At the DFT (PBEsol) level, the zinc selenide ZnSe shows a V/N of 23.0 Å^3/atom. Experiment gives it a volume of 22.55 Å³/atom (diffraction). According to rev-vdW-DF2, W2Re2S3Te5 (Pm, No. 6) has a DOS near E_F (about ±0.4 eV) of 0.390 states/eV per atom. According to HSE06@PBE, Rb2CaZnF6 (P4/mmm) has a calculated E_gap of 7.23 eV. At the PET-MAD-S 1.6 (machine-learned potential) level, the tantalum titanium zinc silicide TaTi3Zn2Si2 (Fmm2, No. 42) shows a V/N of 14.9 Å^3/atom. According to DFT (PBEsol), the lutetium tantalum selenide LuTaSe4 (P-4m2, No. 115) has a density ρ of 8.058 g/cc, an average nearest-neighbor distance ⟨d_NN⟩ of 2.652 Å, an a of 4.530 Å, a c of 6.747 Å and a Se-site bond distance averaged over the first neighbor shell of 2.966 Å. At the DFT (PBEsol) level, TaNbW2 (C2/m) (C2/m order with 67% unlike pairs) shows a DOS near E_F (about ±0.4 eV) of 0.662 states/eV per atom and a ΔE relative to the P2/m configuration of -4.681 meV per atom. At the DFT (PBEsol) level, Ga2AlAs3 (P3m1) (+1.5% biaxial strain in the (0001) plane) (remark: without LO-TO splitting) shows a highest-frequency Γ mode without LO–TO splitting of 359 1/cm. At the DFT (PBEsol) level, the barium strontium titanium oxide BaSrTi2O6 (R3m, No. 160) ((0001) biaxial strain, ε = -2%) shows a calculated direct band gap of 1.905 eV. When BaSrTi2O6 (alloy, Pm-3m) is measured, the smallest direct gap is 3.96 eV (film, optical transmittance).